Simulation summary

When unstrained Li2CoCl4 (Cmmm) is measured, the saturation moment per atom is 0.34 μB (powder, in a saturating field, 2.5 K, SQUID magnetisation at 70 kOe). Li2CoCl4 (Cmmm) (-4.5% biaxial strain in the (001) plane) was studied in LDA, where its magnetization M equals 0.43 Bohr magnetons per atom.